Simulation summary

MnLiN (space group Pmn21) / hybrid DFT (HSE06) / total magnetic moment per atom: 0.3 μB per atom
Ti3Ru (space group Fm-3m), at 2.5 GPa / AM05 / total magnetic moment per atom: 0.0 μB per atom
Ti (titanium) (space group Fd-3m) / DFT (PBEsol) / total magnetic moment per atom: 1.1 μB per atom
In2HoO4Cl (space group P4/mmm) / DFT (PBEsol) / total magnetic moment per atom: 0.5 μB per atom
Ni2PtPd5Co4 (space group P1), P1 atomic arrangement with 40% mixed pairs / DFT (PBEsol) / total magnetic moment per atom: 0.9 μB per atom
Mn3HgS2Te2 (space group R3m) / DFT (r2SCAN) / total magnetic moment per atom: 1.9 μB per atom
PdF2-type nickel fluoride, noncoplanar tetrahedral spin state / DFT (PBEsol) / total magnetic moment per atom: 0.0 μB per atom
AlCuCo (space group Imma) / DFT-LDA / total magnetic moment per atom: 0.3 μB per atom
Cu8V (space group I4/mmm) / r2SCAN+D3(BJ) (remark: not the ground state) / total magnetic moment per atom: 0.3 μB per atom
AlCoPt (space group P63/mmc) / DFT (PBEsol) / total magnetic moment per atom: 0.3 μB per atom
Co2MnMg (space group R-3m) / hybrid DFT (HSE06) / total magnetic moment per atom: 0.9 μB per atom
cubic VSrO3 (space group Pm-3m), [110]–[001] shear strain: +4.5% / revTPSS (remark: doubtful: the k-mesh, or the interpolation on it, may be too coarse) / total magnetic moment per atom: 0.1 μB per atom
VTi2SSe5 (space group P3m1) / r2SCAN+SOC / total magnetic moment per atom: 0.1 μB per atom
L10 PtNi (space group P4/mmm), [001]–[100] shear strain: +3% / r2SCAN+rVV10 / total magnetic moment per atom: 0.6 μB per atom; vs lab value: unstrained Ni0.5Pt0.5 (alloy, Fm-3m): saturation moment per atom = 0.22 μB (average moment per atom)
RaCr2Bi2 (space group I4/mmm), at 1.5 GPa / TM / total magnetic moment per atom: 0.0 μB per atom
Fe2GaC (space group P63/mmc) / optB88-vdW (remark: not the ground state) / total magnetic moment per atom: 0.6 μB per atom
VZrHf2O8 (space group P-42m) / DFT (PBEsol) / total magnetic moment per atom: 0.1 μB per atom
MnAg2BaS4 (space group I222), [001]–[100] shear strain: +1.5% / DFT (PBEsol) / total magnetic moment per atom: 0.4 μB per atom
Ti5Fe4Rh (space group P4/mmm) / DFT (r2SCAN) (remark: doubtful) / total magnetic moment per atom: 0.2 μB per atom
CoMn2NbO6 (space group P1) / r2SCAN+rVV10 / total magnetic moment per atom: 0.2 μB per atom
Ni3Pt5Fe2 (space group C2/m) / DFT (PBEsol) / total magnetic moment per atom: 0.9 μB per atom
Y2Ru2O7 (space group Fd-3m), -3% biaxial strain in the (001) plane / optPBE-vdW / total magnetic moment per atom: 0.1 μB per atom
AgOsTaO6 (space group P312) / r2SCAN+rVV10 / total magnetic moment per atom: 0.2 μB per atom
ordered EuLaSb0.75As0.25 (space group Amm2) / hybrid DFT (HSE06) / total magnetic moment per atom: 2.5 μB per atom